Ge2CO2 [I-4m2], sheet, 3 layers
functional: SCAN
conduction band minimum below the vacuum level: 5.78 eV

Y4C4I3Br, freestanding sheet
functional: DFT (PBE)
remark: doubtful: it includes the strain energy of another functional's geometry
mixing energy relative to isostructural YCI and YCBr sheets: 1.052 meV atom⁻¹

K2ClI [P4/mmm]
functional: DFT (PBE)
volume per atom: 40.3 Å³/atom

YAuSn [P6_3mc], neutral vacancy on the Sn sublattice (V_Sn), 36-atom simulation cell, with respect to the elemental phases
functional: DFT (PBEsol)
energy of formation: 2.99 eV

FeB-type manganese monoboride, (001) surface plane, 4.1 Å thick layer
functional: DFT (PBE)
remark: doubtful
mean density of states in a window of roughly ±0.2 eV centred on EF: 0.405 states/eV per atom
spin polarisation of the electronic states near the Fermi level: 38.69 %
max. atomic spin moment ms: 3.081 μB

Ga5AsSb4 [Imm2], (100) surface plane, 8.7 Å thick layer
functional: DFT (PBE)
conduction band minimum below the vacuum level: 3.99 eV

Pb2STe [P4/mmm]
functional: DFT (PBEsol)
volume per atom: 29.9 Å³/atom

ditantalum pentoxide (Ta2O5) [Cmmm]
functional: PBE0@PBE
theoretical minimum direct band gap: 5.226 eV
measured: Ta2O5 (Amm2): band gap 4.0 eV (powder, diffuse reflectance)

GeSi3 [P-4m2], neutral vacancy on the Ge sublattice (V_Ge), cell size N_atoms = 64
functional: hybrid DFT (HSE06)
max. atomic spin moment ms: 0.000 μB

SnSb2Te4 [R-3m], sheet, 2 layers
functional: DFT-LDA
conduction band minimum below the vacuum level: 4.71 eV

NbW2 [Cmmm], (010) surface plane, 9.1 Å thick layer
functional: DFT (PBE)
mean density of states in a window of roughly ±0.2 eV centred on EF: 0.781 states/eV per atom

CoAl2 [P-3m1], neutral antisite Co on the Al sublattice (Co_Al), cell size N_atoms = 27
functional: DFT (PBE)
mean density of states in a window of roughly ±0.4 eV centred on EF: 0.725 states/eV per atom
spin polarisation of the electronic states near the Fermi level: -22.59 %
total spin moment ms of the cell: 5.475 μB
max. atomic spin moment ms: 0.856 μB

In2GaP2Sb [P3m1], neutral vacancy on the P sublattice (V_P) (site 4 of 4), 36-atom simulation cell, with respect to the elemental phases
functional: DFT (PBE)
remark: doubtful: it includes the strain energy of another functional's geometry
energy of formation: 2.09 eV

hafnium zirconate (HfZrO4) [P2_1/m], N atom occupying an O lattice site (N_O) (site 4 of 4), with 6.25% nitrogen
functional: DFT (PBEsol)
cell parameter a: 6.258 Å
unit cell dimension b: 3.573 Å
cell parameter along the c axis: 6.275 Å
average distance from the impurity site to the 2 nearest atoms: 2.081 Å
change in average atomic volume: 0.695 %

LaAuAl3 [I4mm], Zn atom occupying an Al lattice site (Zn_Al) (4-fold site), 1 out of 15
functional: revPBE
mean density of states in a window of roughly ±0.4 eV centred on EF: 0.332 states/eV per atom

ScZnInO4 [R3m], neutral vacancy on the In sublattice (V_In), 28-atom simulation cell, with respect to the elemental phases
functional: MACE-MPA-0 (machine-learned potential)
energy of formation: 7.30 eV